First-principles data

## NaAlI4 [P-42c]
PBE results
volume: 53.1 Å³ per atom
measured: NaAlI4 (Pnma): volume 41.29 Å³/atom (diffraction)

## PbCrS2Cl [Pnma]
PBE results
formation energy: -0.73 eV per atom

## Ac$_2$V$_2$O$_3$Te$_2$ [I4/mmm]
r2SCAN results
calculated band gap: 0.42 eV

## CsIn4S5 [C2/m]
r2SCAN results
calculated band gap: 1.05 eV

## Na$_3$VO$_4$ (sodium orthovanadate) [I$\bar{4}$2m]
r2SCAN results
density: 2.59 g/cm³
energy above competing phases: 22 meV/atom
cohesive energy: 4.73 eV/atom
measured: Na3VO4 (cubic): density 2.722 g/cm³

## Li$_5$Ni$_2$F$_{12}$ [R3]
r2SCAN+U results
formation energy: -2.50 eV per atom

## Rb4Sr(O2)3 [P-6]
r2SCAN results
calculated least direct gap: 2.48 eV

## Ba$_4$(Se$_2$)(HF$_2$)$_2$F$_4$ [P$\bar{1}$]
GW (G0W0 from HSE06) results
calculated band gap: 4.53 eV

## CsRb2F6 [Immm]
PBE0 results
formation energy: -1.88 eV per atom

## antifluorite dicalcium silicide, compare: structure
PBE results
volume in PBE: 30.68 Å³ per atom
formation energy in PBE: -0.452 eV per atom
measured: Ca2Si (Pnma): formation enthalpy -168 kJ/mol (powder, 298 K, Knudsen effusion mass spectrometry and microbalance)

## MgIn$_2$Se$_4$ (magnesium indium selenide) [I$\bar{4}$2m]
r2SCAN+rVV10 results
remark: without LO-TO splitting
highest zone-center phonon: 289 cm⁻¹

## UO$_2$(OH)$_2$ (uranyl hydroxide) [P2$_1$/c], no spin
r2SCAN+rVV10 results
density: 5.75 g/cm³
cohesive energy: 5.46 eV/atom
measured: UO2(OH)2 (β, Pbca): density 5.67 g/cm³

## rock-salt CdS [Fm-3m]
PBE results
volume: 20.7 Å³ per atom
measured: CdS (F-43m): volume 24.81 Å³/atom (diffraction)

## CsRhTiO$_4$ [Pmmn]
r2SCAN+rVV10 results
calculated band gap: 1.43 eV

## LaYNiMnO$_6$ [R3]
r2SCAN results
largest atomic moment: 2.62 μB
magnetisation: 0.52 T
lead of parallel spins over the best other order: 1 meV per magnetic atom

## PrRhAs [I4$_1$md]
r2SCAN results
remark: 4f levels left out
calculated band gap: 0.00 eV